Computed values

According to r2SCAN+U, LaCoO$_3$ in C2/c, monoclinic has a volume of 11.9 Å3/atom. In the lab, LaCoO3 (C2/c) shows a volume of 11.11 Å³/atom (diffraction). At the r2SCAN meta-GGA level, LaZnGa in P6$_3$/mmc, hexagonal shows a volume of 23.5 Å3/atom. According to r2SCAN meta-GGA, Ni$_5$GaP in P4/mmm, tetragonal has a volume of 11.2 Å3/atom. At the r2SCAN meta-GGA level, colquiriite-type LiCaCoF$_6$ shows a volume of 11.7 Å3/atom. At the r2SCAN+D4 level, HgSH in P2$_1$/c, monoclinic shows a volume of 20.5 Å3/atom. According to r2SCAN meta-GGA, MgAl2GeN4 in Pmn21 has a volume of 11.0 Å3/atom. According to r2SCAN meta-GGA, Y$_3$Ni$_3$Ga$_8$ in Cm, monoclinic has a volume of 17.2 Å3/atom. At the r2SCAN+U level, Li$_4$Mn$_2$Si$_3$O$_{10}$ in C2/c, monoclinic shows a volume of 11.0 Å3/atom. At the r2SCAN meta-GGA level, Sm4Cd3 in R-3 shows a volume of 28.1 Å3/atom. According to r2SCAN meta-GGA, C15b ZrNi$_5$ has a volume of 12.2 Å3/atom. According to rev-vdW-DF2, Sc$_2$PbS in P6$_3$/mmc, hexagonal has a volume of 21.0 Å3/atom. According to r2SCAN+U, SrNiF4 in Cmc21 has a volume of 13.4 Å3/atom. At the r2SCAN+rVV10 level, Cd2Ge2Sb3P in C2 shows a volume of 28.6 Å3/atom. According to r2SCAN meta-GGA, NaMgAs in P4/nmm, tetragonal has a volume of 22.9 Å3/atom. Measurements on it find a volume of 23.18 Å³/atom (diffraction). At the r2SCAN meta-GGA level, ε-FeSi in P2$_1$3, cubic shows a volume of 11.0 Å3/atom. According to r2SCAN meta-GGA, Hf4BN2 in Cmcm has a volume of 13.6 Å3/atom. At the r2SCAN meta-GGA level, TiSnSb in Fddd shows a volume of 21.8 Å3/atom. In the lab, TiSnSb (Fddd) shows a volume of 21.56 Å³/atom (diffraction). At the r2SCAN meta-GGA level, zinc-blende MgS shows a volume of 22.8 Å3/atom. Experimentally, MgS (Fm-3m) has a volume of 17.61 Å³/atom (diffraction). At the r2SCAN meta-GGA level, ZrTiN in Pmmn, orthorhombic shows a volume of 14.4 Å3/atom. At the r2SCAN meta-GGA level, Li4InF7 in P-1 shows a volume of 11.8 Å3/atom. According to r2SCAN+U+rVV10, Cu$_2$Zn$_3$O$_2$(AsO$_4$)$_2$ in P$\bar{1}$, triclinic has a volume of 11.4 Å3/atom. At the r2SCAN meta-GGA level, LiAg$_3$O$_2$ in Ibam, orthorhombic shows a volume of 14.0 Å3/atom. In experiments on it, the volume is 14.10 Å³/atom (diffraction). At the r2SCAN meta-GGA level, CaZnGe in P-6m2 shows a volume of 21.8 Å3/atom. According to r2SCAN meta-GGA, layered perovskite Ca$_3$Ti$_2$O$_7$ has a volume of 11.9 Å3/atom.